Calculations on NaCrF$_3$ perovskite (P$\bar{1}$, triclinic) with r2SCAN+U yield a ΔE$_f$ of -2.81 eV per atom.

Calculations on Al2 Be2 O7 Yb2 (R$\bar{3}$m, rhombohedral) with GGA-PBE yield a ΔE$_f$ of -2.71 eV per atom.

Calculations on Cl1 Fe1 O1 (I4$_1$md, tetragonal) with r2SCAN+U yield a ΔE$_f$ of -1.25 eV per atom. In the lab, Cl1 Fe1 O1 (Pmmn) shows a formation enthalpy of -411 kJ/mol (powder, 298.15 K, HCl solution calorimetry).

Calculations on Sr3MnN3H (P21/m) with r2SCAN meta-GGA yield a ΔE$_f$ of -0.90 eV per atom.

With r2SCAN+D4, we obtain for Br12 N4 P4 (P$\bar{1}$, triclinic) a ΔE$_f$ of -0.32 eV per atom.

Calculations on Cl6 Ti1 V1 (Pnn2, orthorhombic) with GGA-PBE yield a ΔE$_f$ of -1.46 eV per atom.

With GGA-PBE, we obtain for C1 Mg1 O3 (Pmmn, orthorhombic) a ΔE$_f$ of -1.93 eV per atom. Measurements on C1 Mg1 O3 (R-3c) find a formation enthalpy of -266 kcal/mol (298 K).

With PBE0, we obtain for simmonsite (Na$_2$LiAlF$_6$) a ΔE$_f$ of -3.31 eV per atom.

With r2SCAN meta-GGA, we obtain for MgAu4Sn5 (Cm) a ΔE$_f$ of -0.20 eV per atom.

With HSEsol, we obtain for Br6 Cs1 Ta1 (C2/c, monoclinic) a ΔE$_f$ of -1.32 eV per atom.

With r2SCAN meta-GGA, we obtain for H2 Hf2 Ir1 Mn1 (P2$_1$/m, monoclinic) (spin-paired calculation) a ΔE$_f$ of -0.42 eV per atom.

With r2SCAN meta-GGA, we obtain for N2 Sr3 Te1 (P2$_1$/c, monoclinic) a ΔE$_f$ of -1.07 eV per atom.